formula	space group	case	theory	remark	result	observed
LaYO3 (lanthanum yttrium oxide)	No. 156	-	rSCAN	-	orientationally averaged effective hole mass (harmonic average) 1.206 m_e	-
VNb2TaO8 (vanadium niobium tantalum oxide)	No. 10	-	DFT (PBE)	-	average volume per atom 11.7 Å3/atom	-
Ru-Ir compound RuIr	No. 187	-2.4% biaxial strain parallel to (0001)	DFT (PBEsol)	-	average volume per atom 13.2 Å3/atom	-
La2RuAlO6 (lanthanum ruthenium aluminum oxide)	No. 225	-	SevenNet-l3i5 (machine-learned potential)	-	average volume per atom 11.9 Å3/atom	-
Y2ScAlN4 (yttrium scandium aluminum nitride)	No. 166	-	TPSS	doubtful: the gap is so narrow that the bands may be inverted	orientationally averaged effective hole mass (harmonic average) 0.406 m_e	-
WMo3N4 (tungsten molybdenum nitride)	No. 186	at 7.5 gigapascals	PET-OMAD-S (machine-learned potential)	-	average volume per atom 9.7 Å3/atom	-
RbAgMnF6	Imma	-	DFT (r2SCAN)	-	magnetization M 0.39 μ_B/atom	-
Ba2NbTiO6	P4/mmm	+2% biaxial strain in the (110) plane, other dimensions held	SCAN	-	N(E) within ~0.2 eV of E_F 0.219 states/eV per atom	-
rock-salt lithium chloride	-	+2% axial strain along [111] at fixed cross-section	BLYP	-	lowest Γ-point phonon frequency excluding acoustic modes (imaginary reported as negative) 96.54 cm^-1	-
VSeTe	-	2D form	DFT (r2SCAN)	-	calculated band gap 0.47 eV	-
Be3B2O6	No. 136	-3% axial strain along [100] at fixed cross-section	HSE06@PBE	-	calculated band gap 9.74 eV	-
rock-salt germanium selenide	-	at 2 gigapascals	TPSS	-	average volume per atom 21.2 Å3/atom	GeSe (Pnma) at ambient pressure: volume 22.91 Å³/atom (diffraction)
PtNiSi4 (platinum nickel silicide)	No. 166	-	PET-OMat-S (machine-learned potential)	-	average volume per atom 14.9 Å3/atom	-
La2ScGaO6 (lanthanum scandium gallium oxide)	No. 123	-	SevenNet-l3i5 (machine-learned potential)	-	lowest Γ-point phonon frequency excluding acoustic modes (imaginary reported as negative) -117.3 cm^-1	-
HfSSe	No. 11	+1.6% axial strain in the [001] direction	DFT (LDA)	-	lowest Γ-point phonon frequency excluding acoustic modes (imaginary reported as negative) 56.75 cm^-1	-
HfZrSi4 (hafnium zirconium silicide)	No. 22	-	DFT (PBEsol)	doubtful: it includes the strain energy of another functional's geometry	ΔE_f -0.64 eV per atom	-
Cr2O3 (chromia)	No. 167	-0.5% biaxial strain parallel to (0001)	DFT (PBEsol)	-	lattice parameter along the a axis 4.830 Å; length of lattice vector c 13.82 Å; ρ 5.424 g/cm³; mean distance to the closest neighbouring atom 1.938 Å; shortest O–neighbor distance in the first coordination shell 1.938 Å; longest O bond length in the first coordination shell 1.999 Å	unstrained Cr2O3 (R-3c): a = 4.96, c = 13.587 Å (powder, 293 K); unstrained Cr2O3 (corundum, R-3c): density 5.21 g/cm³
FeMnCdPb	P4mm	at 3 GPa	MACE-MPA-0 (machine-learned potential)	-	average volume per atom 17.8 Å3/atom	-
ZrHfN2 (zirconium hafnium nitride)	No. 123	-	DFT (PBEsol)	-	θ_D from the mean sound velocity 578.4 K	-
SiO2 (silica)	No. 5	-	DFT (PBE)	doubtful	orientationally averaged effective hole mass (harmonic average) 4.707 m_e	-
PdNiGe2	Pmn21	-1% uniaxial strain along [001]	PET-MAD-S 1.6 (machine-learned potential)	-	average volume per atom 14.8 Å3/atom	-
3R-niobium disulfide	-	strained +2.25% in shear between [0001] and [11-20]	vdW-DF-cx	-	N(E) within ~0.2 eV of E_F 0.862 states/eV per atom; average band velocity magnitude at E_F 2.515 10⁵ m/s	-
BiTaO4 (bismuth tantalate)	No. 65	-	mBJ	-	orientationally averaged effective hole mass (harmonic average) 0.467 m_e	-
TiNb5C5 (titanium niobium carbide)	No. 8	-	DFT (PBE)	-	average volume per atom 12.1 Å3/atom	-
CuAlAs2P2	C2	-1% biaxial strain in the (001) plane	PET-MAD-S 1.6 (machine-learned potential)	-	strain energy 1.838 meV/atom; average in-plane stress (tensile positive) -1.555 GPa	-
Ag4HfSe2S2	No. 113	-	DFT (PBEsol)	-	ΔE_f -0.47 eV per atom	-
Li2HgI4 (lithium mercury iodide)	No. 82	-	revPBE+D3(BJ)	-	orientationally averaged effective hole mass (harmonic average) 0.639 m_e; VRH shear modulus G 5.56 GPa; aggregate Young's modulus Y (VRH) 15.09 GPa; C11 21.85 GPa; C12 16.26 GPa	-
Sb2O2ClBr	-	2D form	DFT (PBEsol)	-	conduction band minimum below the vacuum level 4.89 eV	-
rock-salt lanthanum monoxide	-	-	AM05	-	bulk modulus 137 GPa	-
ZnSnO3 (zinc metastannate)	No. 155	-	SevenNet-l3i5 (machine-learned potential)	-	lowest Γ-point phonon frequency excluding acoustic modes (imaginary reported as negative) 80.46 cm^-1	-
ZrTi3Si4 (zirconium titanium silicide)	No. 25	-	DFT (r2SCAN)	-	N(E) within ~0.2 eV of E_F 0.420 states/eV per atom	-
Zr3WMo2N6	P3m1	-	PET-MAD-S 1.6 (machine-learned potential)	-	lowest Γ-point phonon frequency excluding acoustic modes (imaginary reported as negative) 76.24 cm^-1	-